Computed values

Compound & Symmetry & Case & Theory & Average volume per atom [A^3/atom] & lab value \\
\hline
ordered Sc₀.₆Al₀.₄N & Immm, No. 71 & (001) plane strained biaxially by +0.5% & GGA-PBEsol & 10 & - \\
barium calcium titanium oxide BaCaTi₂O₆ & Pmm2, No. 25 & - & GGA-PBE & 13 & - \\
SiC & P63/mmc & - & GGA-PBEsol & 8 & SiC (24-layer polytype, R3m): volume = 10.37 Å³/atom (diffraction) \\
ordered In₀.₂Ga₀.₈N & R3m, No. 160 & (0001) plane strained biaxially by -1.5% & GFN1-xTB (tight binding) & 13 & - \\
tungsten rhenium oxide WReO₆ & P4/mmm, No. 123 & +3% axial strain in the [001] direction & LAK & 14 & - \\
GeSi₅ & I4̄m2, No. 119 & (001) plane strained biaxially by -2.25% & GFN1-xTB (tight binding) & 22 & - \\
NaLiHfMoO₆ & R3, No. 146 & - & PET-MAD-S 1.6+D3(BJ) (machine-learned potential) & 11 & - \\
samarium lead vanadium oxide SmPb₂VO₆ & C2/c, No. 15 & - & PBE+U & 14 & - \\